DFT results

When Hf$_2$Zr$_2$TiN$_5$ in No. 71 is calculated with PET-OMat-S (machine-learned potential) (remark: without LO-TO splitting), the highest zone-center phonon is 555 cm-1.

When Sr$_2$PdO$_3$ in No. 71 (ε$_{biax}$ = +1.5% in the (100) plane, all other strains zero) is calculated with MACE-MPA-0 (machine-learned potential) (remark: without LO-TO splitting), the highest zone-center phonon is 471 cm-1.

When Li$_2$Sn$_2$O$_5$ in No. 37 is calculated with SevenNet-l3i5 (machine-learned potential) (remark: without LO-TO splitting), the highest zone-center phonon is 802 cm-1.

When Ge3Si3N8 in Cc is calculated with MACE-MPA-0 (machine-learned potential) (remark: without LO-TO splitting), the highest zone-center phonon is 924 cm-1.

When WMoAl4 in F222 is calculated with EAM (force field) (remark: doubtful: it relaxed to a cell whose proportions differ from the given one's by over 8%; without LO-TO splitting), the highest zone-center phonon is 324 cm-1.

When MgSnO$_3$ in No. 221 is calculated with PBEsol (remark: without LO-TO splitting), the highest zone-center phonon is 783 cm-1.

When HgZnTe$_2$ in No. 156 is calculated with r2SCAN (remark: without LO-TO splitting), the highest zone-center phonon is 170 cm-1.

Experimentally, unstrained InP (zinc blende (B3), F-43m) has a highest zone-centre phonon of 306.9 cm⁻¹ (confocal micro-Raman). When rock-salt InP in No. 225 (in the InAs lattice) is calculated with PET-MAD-S 1.6 (machine-learned potential) (remark: without LO-TO splitting), the highest zone-center phonon is 58 cm-1.